Computed values

## ordered Ge$_{0.4}$Si$_{0.6}$ (C2/m), biaxially strained by +1.2% in the (001) plane
DFT (PBEsol) results
volume per atom: 21 Å^3/atom

## SbVSe4 (P63/mmc)
PBE+D3(BJ) results
volume per atom: 22 Å^3/atom

## Ti$_2$MoRu$_3$Si$_3$ (Amm2)
DFT (r2SCAN) results
volume per atom: 14 Å^3/atom

## TaNb$_5$N$_6$ (R32), P = 3 GPa
PET-OMat-S (machine-learned potential) results
volume per atom: 11 Å^3/atom

## KAuC$_2$N$_2$ (R-3)
DFT (PBEsol) results
volume per atom: 22 Å^3/atom
experimental value: volume 22.41 Å³/atom (diffraction)

## Sr$_2$NbTiO$_6$ (P4/mmm)
DFT (PBEsol) results
volume per atom: 12 Å^3/atom

## ordered Mg$_{0.75}$Zn$_{0.25}$O (Cmmm)
PBE+D3(BJ) results
volume per atom: 10 Å^3/atom

## Zr$_2$InC MAX phase (P6$_3$/mmc), -2% axial strain in the [0001] direction
DFT (PBEsol) results
volume per atom: 18 Å^3/atom

## L12 NiPt$_3$
MEAM (force field) results
volume per atom: 14 Å^3/atom

## W2MoCrN4 (P3m1), +2% biaxial strain in the (10-10) plane
DFT (PBE) results
remark: doubtful
volume per atom: 10 Å^3/atom

## ordered Sc$_{0.75}$In$_{0.25}$N (R-3m), -3% axial strain in the [0001] direction
DFT (PBEsol) results
volume per atom: 11 Å^3/atom

## SnTe2 (Fd-3m)
DFT-LDA results
volume per atom: 30 Å^3/atom

## ordered Ta$_{0.5}$Nb$_{0.5}$N (P-6), biaxially strained by -0.5% in the (0001) plane
DFT (PBEsol) results
volume per atom: 11 Å^3/atom

## Cu$_2$FeInF$_7$ (Imma)
PBE+U results
volume per atom: 14 Å^3/atom

## TiCrN2 (P3m1)
PET-OMat-S (machine-learned potential) results
volume per atom: 9 Å^3/atom

## GaAl$_2$B$_3$N$_6$ (Amm2), P = 3 GPa
DFT-LDA results
volume per atom: 10 Å^3/atom

## Mg2SiO4 (P-3m1), -3% biaxial strain in the (10-10) plane
PET-OMat-S+D3(BJ) (machine-learned potential) results
volume per atom: 10 Å^3/atom
experimental value: unstrained Mg2SiO4 (Pnma): volume 10.34 Å³/atom (diffraction)

## ordered Hf$_{0.75}$Zr$_{0.25}$O$_2$ (P-4m2)
DFT (r2SCAN) results
volume per atom: 11 Å^3/atom

## Nb$_2$C (P-3m1)
PET-MAD-S 1.6 (machine-learned potential) results
volume per atom: 14 Å^3/atom

## As (Pm-3m)
DFT (PBE) results
volume per atom: 20 Å^3/atom
experimental value: As (R-3m): volume 21.30 Å³/atom (4 K, diffraction)

## WRe$_2$SnTe$_8$ (Pm), P = 4 GPa
rev-vdW-DF2 results
volume per atom: 24 Å^3/atom

## NbRe$_3$ (Cmmm)
DFT (r2SCAN) results
volume per atom: 15 Å^3/atom

## TaVN$_2$ (P4/mmm)
DFT (r2SCAN) results
remark: doubtful
volume per atom: 10 Å^3/atom

## ordered W$_{0.375}$Mo$_{0.625}$N (P-6m2), +0.75% axial strain in the [0001] direction
PET-OMAD-S (machine-learned potential) results
volume per atom: 10 Å^3/atom

## Ti$_3$MoAl$_8$ (Amm2), -1.5% axial strain in the [100] direction
MACE-MPA-0 (machine-learned potential) results
volume per atom: 16 Å^3/atom

## Sr$_2$Hf$_2$SiCl$_5$ (Immm)
DFT (PBEsol) results
volume per atom: 24 Å^3/atom

## EuTiO$_3$ (Pm-3m)
DFT (PBEsol) results
volume per atom: 12 Å^3/atom
experimental value: volume 11.91 Å³/atom (diffraction)

## ordered Cd$_{0.2}$Hg$_{0.8}$Te (I-4m2), biaxially strained by -1.5% in the (100) plane
DFT (PBE) results
volume per atom: 36 Å^3/atom

## Ba$_2$ZrSnO$_6$ (Fm-3m), P = 6 GPa
DFT (PBE) results
volume per atom: 14 Å^3/atom

## CSi$_7$ (I-42m)
DFT (PBE) results
volume per atom: 17 Å^3/atom

## CuAu-ordered GaAs$_{0.5}$P$_{0.5}$, biaxially strained by -1.5% in the (001) plane
PBE+D3(BJ) results
volume per atom: 21 Å^3/atom

## ordered In$_{0.5}$Ga$_{1.5}$O$_3$ (R3), biaxially strained by +1% in the (0001) plane
GFN1-xTB (tight binding) results
volume per atom: 11 Å^3/atom